Computed values

* Ca<sub>2</sub>Sn (dicalcium stannide) (Pnma, No. 62), (001) surface, film thickness 4.8 Å: GGA-PBE γ<sub>surf</sub> 0.8 J m-2
* ScNbC<sub>2</sub> (R-3m, No. 166): PET-OMAD-S (machine-learned potential) average volume per atom 11 Å³ per atom
* ZrPt, film with its surfaces parallel to the (001) planes, roughly 8 angstroms thick: GGA-PBEsol lattice parameter a 3.393 Å, unit-cell parameter b 10.31 Å, mean NN distance 2.681 Å, thickness between the outermost atoms 6.254 Å
* AlN (Fm-3m): rVV10 average volume per atom 9 Å³ per atom [measured: AlN (P63mc): volume 10.43 Å³/atom (diffraction)]
* L12 PtCu<sub>3</sub>, (111) surface, film thickness 6.5 Å: GGA-PBE mean NN distance 2.602 Å, film thickness measured between the outermost atomic centers 4.277 Å, minimum distance between any two atoms 2.596 Å
* zinc-blende magnesium oxide: GGA-PBEsol lattice parameter a 4.580 Å, volumetric mass density 2.786 g cm⁻³, mean NN distance 1.983 Å, average bond length from Mg to its 4 closest atoms 1.983 Å [measured: MgO (periclase, Fm-3m): density 3.58 g/cm³ (298 K)]
* Ga<sub>2</sub>AsSb (R3m, No. 160), neutral As antisite on the Sb site (As<sub>Sb</sub>) (site 1 of 2), 32-atom host supercell, chemical potentials taken from the elemental phases: GGA-PBEsol formation energy -0.4 eV
* InSe (indium monoselenide) (R3m, No. 160), nanosheet, 1 ML: optB88-vdW cleaving energy 0.3 J m-2
* LiBiI<sub>4</sub> (Imma, No. 74): HSE06 calculated minimum vertical band gap 2.517 eV
* InTe (indium monotelluride) (P6<sub>3</sub>/mmc, No. 194), Cd replacing In (Cd<sub>In</sub>), -1.2% (0001) epitaxial strain, dopant fraction 1/16: vdW-DF-cx (remark: doubtful: the moment doesn't fit the electron count, so bands are partly filled on this k-mesh) net spin magnetisation per cell 0.556 μB, maximum local spin moment 0.022 μB
* CdBrI (P3m1, No. 156), nanosheet, 2-layer slab: PBE+D3 cleaving energy 0.2 J m-2
* AlInBPAs<sub>2</sub> (C222<sub>1</sub>, No. 20): MACE-MPA-0+D3(BJ) (machine-learned potential) bulk modulus 77 GPa
* Zn<sub>2</sub>PI, neutral Zn monovacancy (V<sub>Zn</sub>) (3-fold site) in a sheet, 36 atoms per supercell: GGA-PBE (remark: doubtful) net spin magnetisation per cell 0.500 μB, maximum local spin moment 0.049 μB
* In2GaAlO6 (P-6m2), P substituting for O (next to 3 Ga), 4.17% P: GGA-PBEsol (remark: doubtful: the moment doesn't fit the electron count, so bands are partly filled on this k-mesh) calculated ε(lowest unoccupied) − ε(highest occupied) 0.000 eV
* WMoSSe<sub>3</sub> (P3m1, No. 156), I replacing Se (I<sub>Se</sub>) (site 2 of 3), substitution level 1/12: PET-OMat-S+D3(BJ) (machine-learned potential) substitution energy 1.3 eV
* CoFe (R-3m, No. 166): GGA-PBEsol (remark: doubtful) density of states N(E) averaged over approximately E<sub>F</sub> ± 0.4 eV 0.654 states/eV per atom, electron spin polarization in an energy window around E<sub>F</sub> -54.38 %
* TiO<sub>2</sub> (titanium dioxide) (Pnma, No. 62), N replacing O (N<sub>O</sub>) (2-fold site), 12.5% N doping: GGA-PBEsol (remark: doubtful) maximum local spin moment 0.526 μB
* In<sub>9</sub>Al<sub>2</sub>GaN<sub>12</sub> (P31m, No. 157): GGA-PBEsol average volume per atom 14 Å³ per atom
* Th<sub>2</sub>Cu (I4/mcm, No. 140), neutral Cu self-interstitial (Cu<sub>i</sub>), 24-atom supercell, Th-rich conditions: r²SCAN formation energy 1.6 eV
* Li2NbBiO6 (R-3): GGA-PBEsol second-order elastic constant C<sub>13</sub> 92.95 GPa, second-order elastic constant C<sub>33</sub> 207.2 GPa, second-order elastic constant C<sub>44</sub> 90.54 GPa, VRH Poisson's ratio 0.247, v<sub>L</sub> (polycrystal) 6.149 km s⁻¹, polycrystalline transverse sound velocity 3.564 km s⁻¹
* dhcp aluminum, neutral Al self-interstitial (Al<sub>i</sub>), 36 atoms per supercell: LDA density of states N(E) averaged over approximately E<sub>F</sub> ± 0.4 eV 0.389 states/eV per atom
* HfSnGe<sub>2</sub>O<sub>8</sub> (Cmm2, No. 35), neutral O monovacancy (V<sub>O</sub>) (site 2 of 4), 24 atoms per supercell: r²SCAN average nearest-neighbor outward relaxation at the defect site -0.038 Å, max. displacement of host atoms 0.538 Å
* polar orthorhombic zirconium dioxide, (100) surface, film thickness 5.3 Å: PBE0@PBE (remark: doubtful: a label or description may not fit the structure that was computed) conduction band minimum below the vacuum level 2.5 eV [measured: ZrO2 (phase not stated): electron affinity 2.4 eV]
* InAlNSb (P3m1), (11-20) surface, 3.9 Å film: SevenNet-l3i5 (machine-learned potential) γ<sub>surf</sub> 0.2 J m-2
* HfO<sub>2</sub> (hafnia) (Pbca, No. 61), (001) surface, film thickness 15.3 Å: GGA-PBEsol conduction band minimum below the vacuum level 3.5 eV [measured: HfO2 (phase not stated): electron affinity 2.5 eV]
* HfSiC<sub>2</sub> (Cm, No. 8): r2SCAN+rVV10 calculated band-gap energy 1.0 eV
* vanadium dioxide(R): GGA-PBE density of states N(E) averaged over approximately E<sub>F</sub> ± 0.2 eV 0.513 states/eV per atom, electron spin polarization in an energy window around E<sub>F</sub> 96.61 %, maximum local spin moment 1.051 μB
* Co<sub>2</sub>NiSi<sub>6</sub> (P-3m1, No. 164), As replacing Si (As<sub>Si</sub>) (next to 1 Co and 3 Ni), substitution level 1/24: GGA-PBEsol substitution energy 1.0 eV
* NbTi (Cmmm, No. 65): GGA-PBE density of states N(E) averaged over approximately E<sub>F</sub> ± 0.2 eV 1.651 states/eV per atom, mean Fermi speed 3.674 10⁵ m/s
* In2NP (R3m), (11-20) surface, 3.8 Å film: GGA-PBEsol conduction band minimum below the vacuum level 4.0 eV
* Zr<sub>2</sub>GeSiO<sub>8</sub> (I-4, No. 82), Bi replacing Zr (Bi<sub>Zr</sub>) (site 1 of 2), substitution level 1/4: r²SCAN (remark: doubtful: it includes the strain energy of another functional's geometry) substitution energy 8.9 eV
* graphite (C) (P63/mmc), sheet, 1 layer: vdW-DF2 (remark: doubtful) vacuum work function 4.5 eV [measured: C (P63/mmc): work function 4.8 eV (film, 7 layers, Kelvin probe force microscopy in ultra-high vacuum)]